{"compound": "ε-Sn2Au", "method": "PET-OMAD-S (machine-learned potential)", "mean atomic volume [Å³/atom]": 23.9, "experiment": "volume 23.88 Å³/atom (diffraction)"}
{"compound": "alpha-MoSi2", "space_group": "I4/mmm", "method": "LDA", "mean atomic volume [Å³/atom]": 13.1, "experiment": "volume 13.42 Å³/atom (diffraction)"}
{"compound": "YSc2AlN4", "space_group": "Pmm2", "method": "r²SCAN", "mean atomic volume [Å³/atom]": 11.6}
{"compound": "Co3Pt", "space_group": "Pm-3m", "method": "MEAM (force field)", "mean atomic volume [Å³/atom]": 12.6}
{"compound": "trigonal Al2Pt4P3I3", "space_group": "P3m1", "method": "GGA-PBEsol", "mean atomic volume [Å³/atom]": 20.5}
{"compound": "tetragonal Na3PS4", "space_group": "P-421c", "method": "GGA-PBE", "mean atomic volume [Å³/atom]": 21.9, "experiment": "volume 21.44 Å³/atom (300 K, diffraction)"}
{"compound": "orthorhombic TiZrPb2O6", "space_group": "Amm2", "method": "GGA-PBEsol", "mean atomic volume [Å³/atom]": 13.4}
{"compound": "cubic WMn", "space_group": "Pm-3m", "method": "GGA-PBEsol", "mean atomic volume [Å³/atom]": 13.1}
{"compound": "cubic ordered Ta0.75Nb0.25", "space_group": "Fm-3m", "method": "r²SCAN", "mean atomic volume [Å³/atom]": 18.2}
{"compound": "hexagonal CuCo", "space_group": "P-6m2", "method": "MEAM (force field)", "mean atomic volume [Å³/atom]": 11.6}
{"compound": "cubic TiCaO3", "method": "LDA", "mean atomic volume [Å³/atom]": 11.0, "experiment": "TiCaO3 (Pnma): volume 11.18 Å³/atom (diffraction)"}
{"compound": "ε-FeSi", "method": "PET-OMat-S (machine-learned potential)", "mean atomic volume [Å³/atom]": 11.0}